Computed values

| Compound | Space group | Case | observed | Functional | Remark | Result |
|---|---|---|---|---|---|---|
| rhombohedral Sc2PS | R-3m, no. 166 | - | - | phonons alone in r²SCAN, at 300 K | - | electron mean free path at 300 K 9.5 nm; electron-phonon resistivity ρ_e-ph at T = 300 K 14.86 μΩ·cm |
| trigonal In2Pd3Zr(0001) surface | P-3m1, no. 164 | - | - | r2SCAN | - | WF 4.6 eV |
| C14 Mn2Nb(11-20) surface | - | - | - | r2SCAN | - | surface energy γ 2.2 J/m^2 |
| tetragonal BiAsO4 | I4_1/a, no. 88 | - | - | HSE06 | - | net magnetic moment μ 0.0 μB/atom |
| tetragonal GaIn3Sb4 | I-42m, no. 121 | - | - | r²SCAN+rVV10 | - | bulk modulus K 48 GPa |
| LaMnSbO6 | Pna21 | - | - | r2SCAN | - | largest atomic magnetic moment 2.46 μB; μ_0M_s 0.00 T; energy gain of the FM state over the most stable alternative spin configuration -2 meV per magnetic atom |
| Cr3Ta8O24 | Pmm2 | - | - | r²SCAN+U | - | bulk modulus K 192 GPa |
| tetragonal Ga2GeS | I-42d, no. 122 | - | - | r²SCAN+rVV10 | - | volume per atom 22 Å^3/atom |
| tetragonal Zn2HgMgS4 | I-42m, no. 121 | wavelength: 355, thickness: 2000, diameter: 50, bias: 3, gap: HSE06, bands: semilocal, hole mobility: 130 | - | AMSET (on r²SCAN's bands) | with an input set by hand | electron mobility in the photodiode 133.9 cm2/V·s |
| monoclinic Sr3Si2As4 | C2/c, no. 15 | - | - | DD-RSH-CAM with spin-orbit coupling | - | computed energy gap 1.6 eV |
| Y4As3 | R-3m | - | - | r²SCAN+D4 | - | net magnetic moment μ 0.0 μB/atom |
| orthorhombic In2Au4Pd | Cmmm, no. 65 | - | - | r2SCAN | - | rms Fermi velocity 8.32 10⁵ m/s; Drude plasma frequency for E ∥ a 5.43 eV; ω_p (E ∥ b) 6.00 eV; Drude plasma frequency for E ∥ c 5.97 eV |
| FeNi7 | Fm-3m | - | - | r²SCAN+DMFT at 600 K with a fixed double counting, paramagnetic, with an assumed rate for phonons | sensitive to the assumed scattering | thermopower at 600 K from DMFT 22.6 μV K⁻¹ |
| Y2ZnN | Cmcm | - | - | r2SCAN | - | r2SCAN resistivity of a square wire of width 8 nm at 300 K, including any spin-orbit correction 33.2 μΩ·cm; Drude momentum relaxation time of electrons at 300 K in r2SCAN, with any spin-orbit coupling correction included 10.2 fs; Ziman resistivity ρ_e-ph at T = 77 K (r²SCAN plus SOC correction, if any) 8.07 μΩ·cm; unscreened plasma frequency (r2SCAN, spin-orbit corrected where applicable) 2.91 eV; d ln ρ_e-ph/dT at T = 300 K (r2SCAN, SOC-corrected where applicable) 0.382 % per K; maximum-to-minimum directional resistivity ratio 10.01 |
| tetragonal TiCu6O8 | I422, no. 97 | - | - | r²SCAN+U | - | formation energy -1.2 eV per atom |
| orthorhombic Al5Ru6Ta | Cmmm, no. 65 | - | - | r²SCAN, for the best-conducting or the mean polarisation | above a zero of ε1 at 1.64 eV that is too damped to count | energy ħω_pl of the lowest plasma resonance (highest-conductivity or mean polarisation) 23.16 eV |
| MgCdGa4S8 | P-4 | (120) surface | - | r2SCAN | - | surface energy γ 0.6 J/m^2 |
| Ga5P3Te3 | Pmm2 | - | - | r2SCAN | - | formation energy -0.4 eV per atom |
| stannite Cu2CdGeSe4 | I-42m | - | - | r²SCAN+rVV10 | - | formation energy -0.4 eV per atom |
| trigonal V2C | P-3m1, no. 164 | - | V2C (Pbcn): volume = 10.99 Å³/atom (diffraction) | r2SCAN | - | volume per atom 11 Å^3/atom |
| merenskyite (PdTe2) | - | start: r²SCAN | - | G0W0 from r²SCAN | - | quasiparticle residue Z_F at the Fermi surface in G₀W₀ starting from r2SCAN 0.74; band narrowing at E_F from r2SCAN to G0W0 -5 %; occupied band width W_occ (G0W0 starting from r²SCAN) 6.31 eV |
| LiCl | P63mc | - | LiCl (NaCl structure, Fm-3m): band gap = 9.5 eV (approximate value) | HSE06 | - | computed energy gap 7.4 eV |
| zircon-type CrTmO4 | - | - | - | r²SCAN+U | 4f moments left out | net magnetic moment μ 0.2 μB/atom |
| monoclinic Cu3AsSe2S2 | C2, no. 5 | pair: S Se | - | a learned potential, in random cells that it relaxed and DFT didn't | - | MLFF-predicted energy of ordering for MLFF-relaxed structures not relaxed in DFT 3 meV/atom |